Calculated properties

Er5Pt3 (P63/mcm) | r²SCAN | V/N 22.7 Å³ per atom
Hf2CuAl5 (P4/mmm) | r²SCAN | magnetic moment 0.00 μ_B/atom
TlGePS (Pmn21) | r2SCAN+rVV10 | V/N 24.9 Å³ per atom
Ca2PdAu (Fm-3m), (111) facet | r²SCAN | surface energy σ 0.80 J m-2
tetragonal BaCoS2 | r2SCAN+rVV10 | V/N 22.1 Å³ per atom [experimental value: volume 23.32 Å³/atom (diffraction)]
Ti3Ru4PtGe2 (R-3m) | r²SCAN (remark: the magnetic order is undecided) | maximum local moment m_max 0.37 μ_B | magnetisation μ_0M 0.14 T | magnitude of the spin polarisation P at the Fermi energy 32 % | energetic preference for ferromagnetism over the lowest-lying alternative ordering 0.0 meV per magnetic atom
CuHg2AlTe4 (I-42m) | HSE | calculated energy gap 0.98 eV
MgO2 (Pa-3), compare: mixture | GGA-PBE | electronic band gap at the PBE level 3.86 eV [experimental value: MgO2 (Pa-3): optical gap 4.41 eV (nanostructure, UV-Vis absorption)]
indium in the (001) face of silicon at −4 percent strain with the chlorine chemical potential set to Δμ = −0.12 eV | r²SCAN | surface energy (E_surf) 0.513 J m-2 | chemical potential at which the surface clears -0.921 eV | distance from a phase boundary 0.80 eV | E_seg -0.880 eV
YAcF6 (P-6) | r²SCAN | V/N 15.9 Å³ per atom
aluminum-doped 4H-SiC with a doping concentration of 10^18.5 cm⁻³, grown at 1900 °C and anion share 1 | VASP (PBEsol with hybrid band edges) (remark: in holes, at the solubility limit) | common logarithm of the doping limit per cubic centimetre 17.52
BaPt2Al2 (I4/mmm), (001) facet | r²SCAN | surface energy σ 0.83 J m-2
Rb2BaHgF6 (P21/c) | r²SCAN | magnetic moment 0.00 μ_B/atom
In2AsSb strained by +0% and capped with MgCdTe2, cation layer first | Our DFT code (PBE) (remark: positive if it keeps its carrier in the second material) | valence-band discontinuity ΔE_V 0.988 eV | ΔE_c 0.963 eV
NC|Si4|H at −0.48% strain with 25×10¹² holes per cm² | VASP (PBE, rigid bands) | ΔE_g (Stark) 1 meV | gate bias -5.86 V | capacitance-equivalent thickness (CET) 1.76 nm
La2MoO6 (I-42m) | r²SCAN | V/N 16.6 Å³ per atom [experimental value: volume 14.85 Å³/atom (diffraction)]